GW (G0W0 from r2SCAN) gives orthorhombic In₃AlAs₂Sb₂ [Pmm2] a calculated band gap of 0.52 eV.

Experimentally, LiO (P63/mmc) at ambient pressure has an optical gap of 3.0 eV (powder, 295 K, UV/Vis diffuse reflectance). M11 gives hexagonal lithium peroxide [P6̄2m] (under an applied pressure of 9 GPa) a calculated band gap of 10.02 eV.